Computed values

Within PET-OMat-S (machine-learned potential), Y2PN (P4/mmm) is found to have a cell volume per atom of 19 Å³/atom. CdHgTe2 (R3m) (-0.5% uniaxial strain along [1-100]) was studied in DFT-LDA, where its strain energy equals 0.100 meV/atom and its axial stress under uniaxial loading (tensile positive) equals -0.196 GPa. Within PBE+D3(BJ), ZrSe2 (P-3m1) is found to have a cell volume per atom of 24 Å³/atom. Ga3AlAs4 (Amm2) (at 8 GPa) was studied in RPBE+D3 (remark: doubtful), where its average electron effective mass equals 0.20 mₑ. Zn2SSe (P3m1) was studied in HSE06@PBE, where its theoretical min. direct gap equals 2.777 eV. Within GGA-PBE, TaNb3Co12 (Pmm2) is found to have a mean density of states in a window of roughly ±0.4 eV centred on EF of 1.049 states/eV per atom. CuInTe2 (P3m1) was studied in DFT-LDA (remark: without LO-TO splitting), where its maximum zone-center phonon frequency (no LO-TO splitting) equals 195 cm^-1. Within MACE-MPA-0 (machine-learned potential), half-Heusler ScNiBi (F-43m) (remark: without LO-TO splitting) is found to have a maximum zone-center phonon frequency (no LO-TO splitting) of 213 cm^-1. CsSnBr2I (Amm2) (-1% uniaxial strain along [001]) was studied in PBE+D3(BJ), where its theoretical min. direct gap equals 0.273 eV. Experimentally, unstrained CsSnBr2I (alloy, Pm-3m) has a band gap of 1.65 eV (optical absorption onset). YSc2GaN4 (Cm) (at 4 GPa) was studied in GGA-PBEsol, where its hole effective mass (harmonic mean over directions) equals 0.498 mₑ. Within SevenNet-0 (machine-learned potential), Hg2AsBr (R3m) is found to have a stiffness matrix element C44 of 1.80 GPa. Sr3ZrTiRuO9 (P3m1) (-2.4% uniaxial strain along [0001], other dimensions held) was studied in HSE (remark: doubtful: the run may have ended in a false, metastable or unconverged electronic or spin state), where its theoretical electronic band gap equals 0.0 eV.